Si3C2Ge [Cm], at 3 GPa by PBEsol → calculated electronic band gap 0.00 eV
TiFe [Pm-3m] by r²SCAN → calculated electronic band gap 0.00 eV; vs observed: band gap 0 eV (CsCl type, a metal, no gap)
ScInN2 [P-3m1] by LDA → calculated electronic band gap 0.60 eV
tetragonal Rb2ClBr [P4/mmm, #123], constrained to the Cs2ClBr lattice by WC → calculated electronic band gap 3.62 eV
rhombohedral SrAg4Sb2 [R-3m, #166], constrained to the SrAg4Bi2 lattice by PBE → calculated electronic band gap 0.00 eV
tetragonal TiTaRu2 [P4/mmm, #123], +2% equibiaxial strain in (110) by AM05 → calculated electronic band gap 0.00 eV
rocksalt ZrN, +1.5% equibiaxial strain in (001) by SCAN → calculated electronic band gap 0.00 eV; vs observed: unstrained ZrN (NaCl type, Fm-3m): band gap 0 eV (a metal, no gap)
high quartz (SiO2), -0.8% equibiaxial strain in (10-10) by PBE+D3 → calculated electronic band gap 5.56 eV; vs observed: unstrained SiO2 (phase not stated): band gap 9.0 eV (300 K)
CoGa3 [P42/mnm], -0.5% uniaxial strain along [001] by PBEsol → calculated electronic band gap 0.00 eV; vs observed: unstrained CoGa3 (tetragonal, P42/mnm): band gap 0 eV (a metal, no gap)
tetragonal Fe5Pt2Ni3 [P4/mmm, #123], +1% equibiaxial strain in (001) by PBEsol → calculated electronic band gap 0.00 eV
WReSe3Te [P3m1], at 6 GPa by r2SCAN+rVV10 → calculated electronic band gap 0.00 eV
hexagonal CaAl2 [P6/mmm, #191], relaxed from P-3m1 by rSCAN → calculated electronic band gap 0.00 eV
hexagonal KGeAsBr2 [P-6m2, #187], P = 1.5 GPa by revPBE → calculated electronic band gap 0.00 eV
18R-ZnS, initial space group R3m, form 1 by PBEsol → calculated electronic band gap 2.41 eV; vs observed: ZnS (phase not stated): band gap 3.54 eV (300 K, direct)
monoclinic WMo3O12 [Pm, #6] by HSEsol → calculated electronic band gap 2.52 eV
tetragonal Cu2AlGaS4 [I-4, #82], (001) plane strained biaxially by -3%, remaining dimensions unchanged by LDA → calculated electronic band gap 1.28 eV
T1-phase NaNbO3 [Cmcm, #63] by HSE06@PBE → calculated electronic band gap 3.54 eV; vs observed: NaNbO3 (Pbcm): band gap 3.4 eV (approximate typical value)
Ba2ZrHfO6 [Fm-3m] by HSEsol → calculated electronic band gap 4.87 eV
orthorhombic TiWSi4 [Amm2, #38] by TPSS → calculated electronic band gap 0.00 eV
trigonal Mo2S3Se [P3m1, #156], ε = +3% along [1-100], all other strain components zero by HSEsol → calculated electronic band gap 1.03 eV; vs observed: Mo2S3Se (alloy, P63/mmc): optical gap 1.79 eV (1 layer, photoluminescence)
cubic Si4Ge3C [P-43m, #215], +3% uniaxial strain parallel to [111] by GFN1-xTB (tight binding) → calculated electronic band gap 0.00 eV
Li2MnO2F [Cc], +2% biaxial strain in the (001) plane by r²SCAN → calculated electronic band gap 0.41 eV
hexagonal B2NP [P-6m2, #187], P = 4.5 GPa by rev-vdW-DF2 → calculated electronic band gap 0.43 eV
cubic MnSi [F-43m, #216] by r²SCAN → calculated electronic band gap 0.00 eV; vs observed: MnSi (P213): band gap 0 eV (a metal, no gap)
trigonal Ge5Si [P-3m1, #164], (0001) plane strained biaxially by -3%, remaining dimensions unchanged by SCAN → calculated electronic band gap 0.16 eV
hexagonal close-packed Tm, +3% equibiaxial strain in (0001) by PBE → calculated electronic band gap 0.00 eV; vs observed: unstrained Tm (P63/mmc): band gap 0 eV (a metal, no gap)
MoSe2, sheet, +1% biaxial strain in its plane by PBEsol → calculated electronic band gap 1.47 eV
HfNb2TaC4 [R3m], on the lattice of HfNb2VC4 by optB88-vdW → calculated electronic band gap 0.00 eV
orthorhombic ZrTiNbN3 [Imm2, #44], (001) plane strained biaxially by +1.6%, remaining dimensions unchanged by PBE → calculated electronic band gap 0.00 eV
open-framework Si (Si24) [Cmcm] by SCC-DFTB (tight binding) → calculated electronic band gap 1.54 eV; vs observed: band gap 1.29 eV (powder, optical absorption edge)
Ga2InP3 [P3m1] by GLLB-SC → calculated electronic band gap 1.81 eV
trigonal GaAl2N3 [P3m1, #156], P3m1-ordered, unlike-pair fraction 17% by GW (G0W0 from PBEsol) → calculated electronic band gap 4.37 eV; vs observed: GaAl2N3 (alloy, P63mc): band gap 4.87 eV (film, optical transmittance and reflectance)